Computed values

With DFT (LDA), we obtain for BaSrCl$_{4}$ (space group P4/mmm, No. 123) (remark: doubtful) a hole effective mass (harmonic mean over directions) of 0.957 mₑ.

Calculations on Ti2NbRu3 (space group P4/mmm) with PET-OMAD-S (machine-learned potential) yield an elastic stiffness coefficient c$_{44}$ of 84.70 GPa, a VRH Poisson's ratio of 0.324, a speed of sound (longitudinal, polycrystalline) of 5.963 km/s, an isotropic aggregate V$_{S}$ of 3.043 km/s and a θ$_{D}$ from the mean sound velocity of 415.8 K.

Calculations on GaBP$_{2}$ (space group P-4m2, No. 115) (at the lattice parameters of InBP$_{2}$) with DFT-PBEsol yield a softest optical mode frequency at q = 0 (negative if unstable) of 172.8 cm⁻¹.

With DFT-PBEsol, we obtain for SnGeSiN4 (space group Pm) an average volume per atom of 12.7 Å3/atom.

With rVV10, we obtain for Ge2SeCTe5 (space group P3m1) an average volume per atom of 27.0 Å3/atom.

With DFT-PBEsol, we obtain for Hf$_{2}$ZrTi$_{2}$O$_{10}$ (space group R3m, No. 160) an average volume per atom of 10.0 Å3/atom.

Calculations on PtReSe$_{4}$ (space group P2/m, No. 10) with vdW-DF2 (remark: doubtful: it relaxed to a cell whose proportions differ from the given one's by over 8%) yield an average volume per atom of 24.6 Å3/atom.

With r2SCAN+SOC, we obtain for HfTiN (space group Cmmm, No. 65) (under uniaxial strain of -3% in the [010] direction) a mean density of states in a window of roughly ±0.2 eV centred on E$_{F}$ of 0.419 states/eV per atom.

Calculations on CoAuSi$_{4}$ (space group R-3m, No. 166) ((10-10) in-plane biaxial strain of +1.6%) with DFT-PBEsol yield a mean density of states in a window of roughly ±0.2 eV centred on E$_{F}$ of 0.381 states/eV per atom.

With HSE06@PBE, we obtain for wurtzite ZnS (space group P63mc) a calculated direct band gap of 3.466 eV. Measurements on ZnS (P63mc) find a band gap of 3.91 eV (2H, 2 K, gap at Gamma).

With DFT-PBEsol, we obtain for Nb$_{4}$MoN$_{5}$ (space group R-3m, No. 166) (at 20 GPa) an average volume per atom of 9.8 Å3/atom.

With MACE-MPA-0 (machine-learned potential), we obtain for SnPbGe2 (space group Pmm2) a B$_{0}$ of 37 GPa.

Calculations on Ti$_{2}$CN (space group P4/mmm, No. 123) ((001) in-plane biaxial strain of +1%) with DFT-PBEsol yield an average volume per atom of 9.7 Å3/atom.

Calculations on ZrGe4SiN8 (space group C2/m) with DFT-PBE yield an average of the 6 shortest interatomic distances from the Zr site of 2.139 Å.

Calculations on Ni3Sn4 (space group C2/m) (-2% biaxial strain in the (100) plane) with DFT-PBEsol yield a cell parameter a of 12.31 Å, a lattice constant b of 3.953 Å, a c of 5.084 Å, a ρ$_{calc}$ of 9.014 g/cc, an average nearest-neighbor distance of 2.545 Å and a shortest Ni–X distance (X in the first shell) of 2.508 Å. Experiment gives Ni3Sn4 (C2/m) a = 12.214, b = 4.06, c = 5.219 Å (diffraction, on the paper's own axes). Experiment gives unstrained Ni3Sn4 (C2/m) a density of 8.65 g/cm³ (298 K).

Calculations on Ta$_{2}$Nb$_{5}$C$_{7}$ (space group C2/m, No. 12) with MACE-MPA-0 (machine-learned potential) yield an average volume per atom of 11.4 Å3/atom.

With DFT-PBEsol, we obtain for an atomically thin sheet of VSnSe$_{4}$ (+2% uniaxial strain along the shortest lattice vector) (remark: doubtful) a spin polarization ratio near the Fermi energy of 49.10 % and a highest spin magnetic moment among all atomic sites of 0.804 μB.

With PET-OMat-S (machine-learned potential), we obtain for TiCr$_{3}$N$_{4}$ (space group Pm-3m, No. 221) (remark: not the ground state) a Voigt–Reuss–Hill shear modulus of 117.1 GPa, a Young's modulus (Voigt–Reuss–Hill average) of 304.3 GPa, an elastic stiffness coefficient c$_{11}$ of 515.4 GPa, an elastic stiffness coefficient c$_{12}$ of 121.5 GPa, an elastic stiffness coefficient c$_{44}$ of 81.52 GPa and a VRH Poisson's ratio of 0.299.

Calculations on Mg$_{7}$ZnSe$_{8}$ (space group Cmmm, No. 65) with PBE+U yield an electron effective mass m* of 0.26 mₑ.

With MACE-MPA-0 (machine-learned potential), we obtain for TaNbCo$_{6}$ (space group P4/mmm, No. 123) a Voigt–Reuss–Hill shear modulus of 113.6 GPa, a Young's modulus (Voigt–Reuss–Hill average) of 294.0 GPa, an elastic stiffness coefficient c$_{11}$ of 337.1 GPa, an elastic stiffness coefficient c$_{12}$ of 185.0 GPa, an elastic stiffness coefficient c$_{13}$ of 186.6 GPa and an elastic stiffness coefficient c$_{33}$ of 349.0 GPa.

With rVV10, we obtain for WSeTe (space group Cm, No. 8) ((001) plane strained biaxially by +1.6%, remaining dimensions unchanged) an electron effective mass m* of 0.55 mₑ.

With DFT-PBE, we obtain for ReFeAs (space group P-62m) (at 10 GPa) a volume change of -3.621 %.

With DFT-r2SCAN, we obtain for an atomically thin sheet of Pb$_{2}$SeS an EA of 2.69 eV.

With WC, we obtain for CuInW$_{2}$O$_{8}$ (space group P2, No. 3) (remark: doubtful) an electron effective mass m* of 1.97 mₑ.